Simulation summary

* ordered In0.5Ga0.5P0.75Sb0.25 [Amm2, no. 38], under uniaxial strain of -0.8% in the [100] direction: PBE+D4 computed bandgap 0.00 eV
* ordered InTe0.5S0.5 [Fmmm, no. 69], [100], [010] shear strain component = +1.2%: LDA computed bandgap 0.00 eV
* ordered Ga0.2Al0.8Sb [Imm2, no. 44]: LDA computed bandgap 0.99 eV [measured: Ga0.2Al0.8Sb (alloy, F-43m): band gap = 1.49 eV (300 K, cast ingot, p-type 8.6e17 to 2.8e18 cm-3, optical)]
* Pb3HfNb2O9 [Cmmm, no. 65], +1% biaxial strain parallel to (001): WC computed bandgap 0.00 eV
* ZrWO5 [I4mm, no. 107]: HSE06@PBE computed bandgap 3.18 eV
* ordered Ba0.5Sr0.5Si2 [P-3m1, no. 164]: PBEsol computed bandgap 0.00 eV
* BaSrScTaO6 [P4/nmm, no. 129]: PBE computed bandgap 3.18 eV
* SiGe [Pmma], -0.5% biaxial strain in the (001) plane: GFN1-xTB (tight binding) computed bandgap 0.00 eV [measured: Si0.5Ge0.5 (alloy, amorphous): optical gap = 1.45 eV (film, hydrogenated a-Si,Ge:H, about 50 at.% Ge, glow discharge, Tauc plot)]
* silicon carbide (SiC) [P6_3/mmc, no. 194]: GFN1-xTB (tight binding) computed bandgap 2.01 eV [measured: SiC (6H, P63mc): band gap = 3.0 eV (298 K)]
* HgZnGaSb2 [P2/m, no. 10], pressurized to 2 GPa: PBE computed bandgap 0.00 eV
* B1 sodium hydride, +2% biaxial strain parallel to (001): PBE+D3(BJ) computed bandgap 3.85 eV
* rock salt calcium telluride [Fm-3m, no. 225]: GW (G0W0@PBE) computed bandgap 2.75 eV [measured: optical gap = 4.1 eV]
* FeCoGe2 [P21], on the lattice of FeCoSi2: PBEsol computed bandgap 0.00 eV
* ordered CuIn0.5Al0.5O2 [R-3m, no. 166], +3% strain along the [0001] axis, no transverse cell relaxation: PBEsol computed bandgap 0.47 eV
* ZrNi6Si6 [P6/mmm], +1.5% uniaxial strain along [0001]: revTPSS computed bandgap 0.00 eV
* PbSiP2 [P3m1, no. 156], -1.5% biaxial strain parallel to (0001): r2SCAN+rVV10 (remark: doubtful: the gap is so narrow that the bands may be crossed or inverted) computed bandgap 0.14 eV
* Zr3S2Se4, 2D sheet, cell parameters taken from Sn3S2Se4: PBE computed bandgap 0.79 eV
* ordered Cd0.4Zn0.6Se0.4Te0.6 [R3m, no. 160], cell parameters taken from Mg2Zn3Se2Te3: HSE06 computed bandgap 1.10 eV
* Pb3Sn2S5 [C2/m], +2.25% shear strain between [100] and [010]: PBEsol computed bandgap 0.00 eV
* AlScTa2O8 [P2]: revPBE computed bandgap 3.64 eV
* Cu2AgSn [Fm-3m, no. 225], [110], [001] shear strain component = +3%: PBEsol computed bandgap 0.00 eV
* ZnPd5Br2, 2D sheet: PBE computed bandgap 0.00 eV
* titanium dioxide (TiO2) [P4_2/mnm, no. 136], cell parameters taken from GeO2: HSE06 computed bandgap 3.51 eV [measured: unstrained TiO2 (rutile, P42/mnm): band gap = 3.1 eV]
* vacancy-ordered double perovskite cesium platinum iodide, -2.4% biaxial strain parallel to (001): WC computed bandgap 0.29 eV [measured: unstrained Cs2PtI6 (Fm-3m): optical gap = 1.3 eV (powder, UV-vis-NIR with integrating sphere)]
* andalusite (Al2SiO5): HSE06@PBE computed bandgap 6.78 eV [measured: band gap = 9.2 eV (andalusite, 300 K, normal-incidence specular reflectance)]
* MoSSe [P-6m2, no. 187], under uniaxial strain of -1.5% in the [11-20] direction: GW (G0W0@PBE) computed bandgap 1.16 eV [measured: MoSSe (P3m1): optical gap = 1.78 eV (film, 1 layer, 0 K, photoluminescence of the neutral exciton)]
* Au2BiScO4 [P-3m1, no. 164], (0001)-plane biaxial strain: +1.5%, cell clamped out of plane: HSE06 computed bandgap 2.20 eV
* Al4PN3 [P-43m]: HSE06 (remark: doubtful: the step to a band edge, which was taken from another method's bands, may not hold here) computed bandgap 0.52 eV
* VNb2TaO8 [P2/m, no. 10]: PBE+U computed bandgap 0.00 eV
* ordered Ta0.5Nb0.5MoP2 [Imm2, no. 44], -1.6% biaxial strain parallel to (100): PBE computed bandgap 0.00 eV
* ordered Sn0.25Si0.75O2 [R3m, no. 160], cell parameters taken from GeSi3O8: LDA computed bandgap 3.80 eV
* ordered MgSn0.5Si0.5P2 [I-4, no. 82]: PBEsol computed bandgap 1.58 eV